DFT results

Task: estimate the r²SCAN result for CsKPdC2 (space group P41212, tetragonal).
Answer: volume 26.6 Å³/atom

Q: What does r²SCAN give for La2ThH6 (space group I4/mmm)?
A: The volume is 14.6 Å³/atom.

Task: estimate the r2SCAN+rVV10 result for PrNdTe2 (space group R-3m).
Answer: volume 32.1 Å³/atom

Q: What does r²SCAN give for lithium peroxide (space group C2/m, monoclinic)?
A: The volume is 9.4 Å³/atom.
As measured, LiO (P63/mmc) has a volume of 8.37 Å³/atom (diffraction).

Task: estimate the r²SCAN result for Cu2CdGeSe2S2 (space group C2, monoclinic).
Answer: volume 21.4 Å³/atom

Q: What does r²SCAN give for TiFeRhAl (space group P42/mmc, tetragonal)?
A: The volume is 13.0 Å³/atom.

Q: What does r²SCAN give for Ti3CN2 (space group P-3m1, trigonal)?
A: The volume is 9.7 Å³/atom.

Task: estimate the r²SCAN result for LaBi2 (space group Cmce, orthorhombic).
Answer: volume 33.6 Å³/atom

Q: What does r2SCAN+rVV10 give for Cs6Ta5ReOCl4F30 (space group P1)?
A: The volume is 19.1 Å³/atom.

Q: What does r²SCAN give for KBiP2S6 (space group R3, rhombohedral)?
A: The volume is 28.0 Å³/atom.
Experiment gives KBiP2S6 (P21) a volume of 24.25 Å³/atom (293 K, diffraction).

Q: What does r²SCAN give for Mn3FeNi6 (space group Cm, monoclinic)?
A: The volume is 11.4 Å³/atom.

Q: What does r2SCAN+rVV10 give for Hf2BTe MAX phase?
A: The volume is 18.5 Å³/atom.

Q: What does r²SCAN give for LN-type zinc metatitanate?
A: The volume is 10.3 Å³/atom.

Task: estimate the r²SCAN result for ordered LiHf0.5Ti0.5IrGe0.5Si0.5 (space group R3m, rhombohedral).
Answer: volume 14.2 Å³/atom

Q: What does r²SCAN give for chalcopyrite copper aluminum diselenide?
A: The volume is 21.6 Å³/atom.
In the lab, it shows a volume of 21.54 Å³/atom (diffraction).

Q: What does r2SCAN+U give for Ag2Ni3Mn3FePt(AsO4)2(PO4)4 (space group P2, monoclinic)?
A: The volume is 11.4 Å³/atom.

Task: estimate the r2SCAN+rVV10 result for CaPdO3 (space group Cmcm, orthorhombic).
Answer: volume 11.1 Å³/atom

Task: estimate the r2SCAN+U result for Mn2HfO6 (space group P-31m, trigonal).
Answer: volume 10.3 Å³/atom

Q: What does HSE give for BiScO4 (space group P2/c, monoclinic)?
A: The volume is 12.5 Å³/atom.

Q: What does r²SCAN give for K3SrScTi3O10 (space group Pm, monoclinic)?
A: The volume is 15.4 Å³/atom.

Task: estimate the r²SCAN result for Fe2Al3Si (space group Fd-3m, cubic).
Answer: volume 12.9 Å³/atom

Q: What does r2SCAN+rVV10 give for KNaPd3PtSe6 (space group P3m1, trigonal)?
A: The volume is 23.8 Å³/atom.

Task: estimate the r²SCAN result for Li2MgTa2Nb2O8 (space group Pm, monoclinic).
Answer: volume 10.2 Å³/atom

Task: estimate the r²SCAN result for Zn4Sn3O10 (space group C2/m, monoclinic).
Answer: volume 12.2 Å³/atom